First-principles data

Calculations on YGaIn2N4 (space group Pm, #6) with GW (G0W0@PBE) yield a calculated smallest direct gap of 1.251 eV.
With PBE, we obtain for ScTiBe2Si2 (space group P-3m1, #164) (at a pressure of 4 GPa) a density of states within about 0.2 eV of the Fermi level of 0.358 states/eV per atom.
Calculations on NiCo2Si6 (space group Immm, #71) with RPBE (remark: doubtful: it includes the strain energy of another functional's geometry) yield an energy of formation of -0.37 eV per atom.
With RPBE, we obtain for PdCo3B2 (space group Fmm2, #42) (FM) (remark: doubtful: it includes the strain energy of another functional's geometry) an energy of formation of -0.04 eV per atom.
With HSE06, we obtain for Hg3MgGe2Se8 (space group C2, #5) (under biaxial strain of +0.8% in the (001) plane) a calculated band gap of 1.29 eV.
With PBE, we obtain for Co2RhFe3 (space group Pmma, #51) (uniaxial strain ε = +1.6% along [001]) a density of states within about 0.4 eV of the Fermi level of 0.826 states/eV per atom, a spin polarisation near the Fermi level of -57.58 %, a largest spin moment on one atom of 2.966 μB, an energy relative to the unstrained cell of 1.013 meV/atom and a uniaxial stress, positive in tension of 1.746 GPa.
With PBE, we obtain for Ba2ZrPbO6 (space group P4/mmm) an energy of formation of -2.48 eV per atom.
Calculations on rhombohedral perovskite CsGeI3 with PBEsol+D3 (remark: doubtful: this method may have relaxed the cell to another structure than the given one) yield a bulk modulus of 24 GPa.
Calculations on PdCoRuSi6 (space group P3m1, #156) with PET-OMat-S (machine-learned potential) yield a volume of 14.7 Å³ per atom.
With PBE0, we obtain for La3BaP3S (space group P-6m2, #187) (at the lattice parameters of BaLa3As3S) a calculated smallest direct gap of 2.510 eV.
Calculations on ordered Si0.75Ge0.25O2 (space group Cmmm, #65) with PBE yield an energy of formation of -2.35 eV per atom.
Calculations on Ba3N (space group P6_3/mcm, #193) (uniaxial strain ε = +1% along [0001]) with r²SCAN+D4 yield a density of states within about 0.2 eV of the Fermi level of 0.706 states/eV per atom.
Calculations on PbHfSi2O8 (space group Imm2, #44) (at a pressure of 5 GPa) with HSE06@PBE yield a calculated smallest direct gap of 3.336 eV.
Calculations on Li2TaNbO6 (space group C2) with PBE0 yield a calculated band gap of 6.13 eV.
With PBE+D3(BJ), we obtain for SnHfSe4 (space group P-3m1, #164) (+1.6% biaxial strain parallel to (0001), zero out-of-plane strain) a mean electron mass of 0.39 electron masses.
Calculations on AlGa5As6 (space group C222, #21) (under biaxial strain of -2% in the (001) plane) with GFN1-xTB (tight binding) yield a volume of 23.2 Å³ per atom.
Calculations on a nanosheet of HfSe2 with r2SCAN yield an ionization potential of 5.78 eV.
Calculations on PdIr5Ge2Si (space group Amm2, #38) with PBEsol yield an energy of formation of -0.17 eV per atom.
Calculations on AlInY2N4 (space group P3m1, #156) with PBEsol yield an elastic constant C33 of 156.5 GPa and an elastic constant C44 of 40.26 GPa.
Experimentally, YH2 (Fm-3m) has a bulk modulus of 86.4 GPa. Calculations on fcc YH2 with PET-MAD-S 1.6 (machine-learned potential) yield a bulk modulus of 71 GPa.
With PBE, we obtain for Fe3Ca2Ge2 (space group Pmma, #51) a lattice constant a of 8.941 Å, a lattice constant b of 4.011 Å and a lattice constant c of 7.371 Å.
With SevenNet-l3i5 (machine-learned potential), we obtain for CuAgAl2Cl8 (space group P-4, #81) a shear modulus (Hill average) of 3.01 GPa, a Young's modulus (Hill average) of 8.07 GPa, an elastic constant C11 of 11.18 GPa, an elastic constant C12 of 4.20 GPa, an elastic constant C13 of 9.68 GPa and an elastic constant C33 of 18.10 GPa.
With PBEsol, we obtain for TcReB4 (space group C2/m, #12) (under biaxial strain of -0.75% in the (001) plane) a volume of 8.8 Å³ per atom.
Calculations on TaZrSr2O6 (space group P4/mmm, #123) (at the lattice parameters of Ba2ZrTaO6) with PBEsol yield a calculated band gap of 0.00 eV.
With PBEsol, we obtain for Sn3TiS4Te4 (space group R3m, #160) (under biaxial strain of -1.6% in the (0001) plane) a calculated band gap of 0.00 eV.
With SevenNet-0 (machine-learned potential), we obtain for LaBiFe2O6 (space group R3) an elastic constant C44 of 51.01 GPa, a Poisson's ratio (Hill average) of 0.273, a longitudinal speed of sound in a polycrystal of 4.829 km/s, a transverse speed of sound in a polycrystal of 2.697 km/s and an elastic Debye temperature of 383.0 K.
With PBE, we obtain for Mg2Ge3O8 (space group P63mc) a calculated band gap of 2.53 eV.
As measured, InS (Pnnm) has a volume of 23.29 Å³/atom (diffraction). Calculations on InS (space group P6_3/mmc, #194) with LDA yield a volume of 25.2 Å³ per atom.
As measured, unstrained SnO2 (rutile (cassiterite), P42/mnm) has a highest zone-centre phonon of 773 cm⁻¹ (Raman). Calculations on cassiterite (SnO2) (under biaxial strain of -3% in the (001) plane) with PBE (remark: without LO-TO splitting) yield a top optical phonon of 757 cm⁻¹.
With PBEsol, we obtain for La3FeAl2O9 (space group P4/mmm) (-3.6% biaxial strain in the (001) plane, other dimensions held) a mean distance to the nearest neighbour of 1.984 Å, a shortest distance from O to its first shell of neighbours of 1.819 Å and a longest distance from O to its first shell of neighbours of 1.928 Å.
Calculations on TiSiO4 (space group Cmmm, #65) with PBEsol yield a hole mass (harmonic mean over directions) of 1.772 m_e, a shear modulus (Hill average) of 149.6 GPa, a Young's modulus (Hill average) of 375.8 GPa, a Poisson's ratio (Hill average) of 0.256 and a longitudinal speed of sound in a polycrystal of 10.36 km/s.
Calculations on Ni4Ag5Sn3 (space group P3m1) (at 4.5 GPa) with PBEsol yield a volume of 15.1 Å³ per atom.